trolleite (Al4(PO4)3(OH)3): calculated and measured properties

### Density
| source | value | notes |
|---|---|---|
| lab | 3.115 g/cm³ | trolleite, monoclinic, X-ray density |
| lab | 3.08 g/cm³ | trolleite, monoclinic, X-ray density |
| lab | 3.1 g/cm³ | trolleite, measured specific gravity |
| r²SCAN | 3.09 g/cm³ | calculated |

### Volume
| source | value | notes |
|---|---|---|
| lab | 9.54 Å³/atom | diffraction |
| r²SCAN | 9.54 Å³/atom | calculated |